GW (G₀W₀@PBE) run on β-PbF2 finished: calculated electronic band gap = 6.18 eV [measured: band gap 5.0 eV (CaF2 type, approximate)]
MACE-MPA-0 (machine-learned potential) run on hexagonal AlTa8TiC6 in P-6m2, hexagonal finished: cell volume per atom = 12.9 Å3/atom
PW91 run on B2 RuAl finished: D(E) averaged from about 0.2 eV below to about 0.2 eV above E_F = 0.821 states/eV per atom, average band velocity magnitude at E_F = 5.395 10⁵ m/s
DFT-PBEsol run on Ba2LaTaO6 in Pmm2, at 8 GPa finished: distance from lanthanum to the furthest atom in its first coordination sphere = 2.366 angstrom, dilatation ΔV/V = -11.00 %
DFT (LDA) run on tetragonal Ga2InSb3 in I-4m2, tetragonal, +2.4% biaxial strain parallel to (100) finished: cell volume per atom = 30.5 Å3/atom
DFT-PBE run on monoclinic FeZr2Se2S2 in Cm, monoclinic finished: lattice parameter a = 13.95 angstrom, b-axis length = 3.725 angstrom, c = 6.471 angstrom, density = 5.092 g/cc, mean nearest-neighbour distance = 2.413 angstrom, β (conventional cell) = 116.7 degrees
DFT-r2SCAN run on Ta2NiS5, sheet finished: ionization potential = 5.46 eV
WC run on cubic Ni3Si in Pm-3m, cubic finished: average band velocity magnitude at E_F = 1.683 10⁵ m/s
DFT-PBEsol run on trigonal ZnCdSe2 in P3m1, trigonal finished: calculated minimum direct band gap = 0.643 eV [measured: ZnCdSe2 (alloy, F-43m): band gap 2.1 eV (experimental value quoted from Adachi's 2009 compilation)]
DFT-r2SCAN run on cubic TaCa3O4 in Pm-3m, cubic finished: cell volume per atom = 12.5 Å3/atom
DFT (LDA) run on hexagonal Sr2Br3I in P-6m2, hexagonal, +0.75% biaxial strain parallel to (10-10) finished: average electron effective mass = 0.40 m₀
DFT-PBEsol run on Zn3S2Se in P3m1, +3.6% biaxial strain in the (0001) plane, other dimensions held finished: E(ε) − E(0) = 26.07 meV per atom, average in-plane stress (tensile positive) = 5.429 GPa